Ta3NbN4 [C2] (+1.12% shear strain between [010] and [100]) was studied in DFT-r2SCAN, where its hole mass (harmonic mean over directions) equals 0.185 m_e, its energy relative to the unstrained cell equals 1.021 meV/atom and its shear stress equals 2.682 GPa.

Pd2BiAs [P-6m2] was studied in DFT-PBE, where its density of states at the Fermi level equals 0.450 states/eV per atom, its mean Fermi velocity equals 8.070 10⁵ m/s, its shear modulus (Hill average) equals 13.55 GPa, its Young's modulus (Hill average) equals 38.93 GPa, its elastic constant C11 equals 114.6 GPa and its elastic constant C12 equals 96.76 GPa.

Experiment gives unstrained InGaO3 (β-Ga2O3 type, C2/m) a band gap of 3.3 eV (approximate). monoclinic InGaO3 [Cm] ((010) plane strained biaxially by -2.4%) was studied in DFT-PBE, where its calculated smallest direct gap equals 1.712 eV.

2H-Si0.5Ge0.5 ((0001) plane strained biaxially by -1.6%) was studied in HSE06@PBE, where its calculated smallest direct gap equals 1.387 eV.

tetragonal GeCS4 [I-4] was studied in MACE-MPA-0 (machine-learned potential), where its elastic constant C44 equals 20.75 GPa, its Poisson's ratio (Hill average) equals 0.286, its longitudinal speed of sound in a polycrystal equals 4.257 km/s, its transverse speed of sound in a polycrystal equals 2.330 km/s and its elastic Debye temperature equals 282.6 K.

Within DFT-PBEsol, TaNbAsP [Imm2] is found to have a calculated band gap of 0.0 eV.

L10 MnGa (pressure: 6 GPa) was studied in DFT-PBE, where its lowest optical phonon at the zone centre (negative if imaginary) equals 198.7 cm⁻¹.

Experiment gives Cd0.5Zn0.5S0.5Se0.5 (wurtzite, P63mc) a band gap of 2.45 eV (film, 300 K, optical transmission). trigonal ordered Cd0.5Zn0.5S0.5Se0.5 [P3m1] ((11-20) plane strained biaxially by +1.5%) was studied in HSE06@PBE, where its calculated smallest direct gap equals 1.483 eV.